{"compound": "Ga4AlB3N4As4", "space_group": "P3m1", "method": "PET-OMat-S (machine-learned potential)", "bulk modulus B_0 [GPa]": 117}
{"compound": "ordered GaP₀.₈As₀.₂ (112̄0) surface", "space_group": "R3m", "system": "thickness t = 5.9 Å", "method": "PBE", "ionization energy [eV]": 5.33}
{"compound": "Ti₃Cr₂N₅ (100) surface", "space_group": "C2/m", "system": "thickness t = 17.0 Å", "method": "r2SCAN", "DOS within ~0.2 eV of E_F [states/eV per atom]": 0.297, "degree of spin polarisation around E_F [%]": -42.91, "largest single-site spin moment (m_max) [μB]": 2.059}
{"compound": "ZrGeTe4", "space_group": "Cmc21", "method": "PBE", "atomic volume [Å³ per atom]": 32.1, "measured": "volume 29.04 Å³/atom (150 K, diffraction)"}
{"compound": "hexagonal dilithium peroxide", "space_group": "P6₃/mmc", "system": "neutral vacant Li site (site 1 of 2), periodic cell with 32 atoms", "method": "PBEsol", "remark": "doubtful: the moment doesn't fit the electron count, so bands are partly filled on this k-mesh", "calculated maximum bandgap in the neighbourhood of the Fermi energy [eV]": 2.340, "calculated energy gap between occupied and unoccupied states [eV]": 0.000, "measured": "undoped LiO (P63/mmc): optical gap 3.0 eV (powder, 295 K, UV/Vis diffuse reflectance)"}
{"compound": "ordered W₀.₅Mo₀.₅N", "space_group": "P6̄m2", "method": "r²SCAN+rVV10", "DOS within ~0.2 eV of E_F [states/eV per atom]": 0.504, "avg. Fermi velocity v_F [10⁵ m/s]": 6.524}
{"compound": "Ge4I5Br3", "system": "sheet", "method": "r2SCAN", "remark": "doubtful", "ionization energy [eV]": 6.00}
{"compound": "ordered Mg₀.₅Zn₀.₅O (112̄0) surface", "space_group": "P3m1", "system": "thickness t = 6.6 Å", "method": "LDA", "ionization energy [eV]": 6.13}
{"compound": "Ge₃C", "space_group": "P3m1", "method": "PBEsol", "remark": "without LO-TO splitting", "top zone-centre optical mode [cm-1]": 634}
{"compound": "ordered Si₀.₈₇₅Ge₀.₁₂₅", "space_group": "Cm", "method": "PBE", "a-axis lattice constant [Å]": 14.44, "lattice constant b [Å]": 3.875, "cell length c [Å]": 6.711}
{"compound": "Zn₆S₄SeTe", "space_group": "P3m1", "system": "neutral vacant S site (site 2 of 4), 36-atom host supercell, chemical potentials taken from the elemental phases", "method": "PET-OMAD-S (machine-learned potential)", "E_form [eV]": 3.70}
{"compound": "wurtzite zinc monoxide (101̄0) surface", "system": "thickness t = 11.2 Å", "method": "r2SCAN", "CBM depth below vacuum [eV]": 4.73, "measured": "electron affinity 4.6 eV (single crystal, (10-10) face, sputtered and annealed, extrapolated to time zero after annealing, ARUPS)"}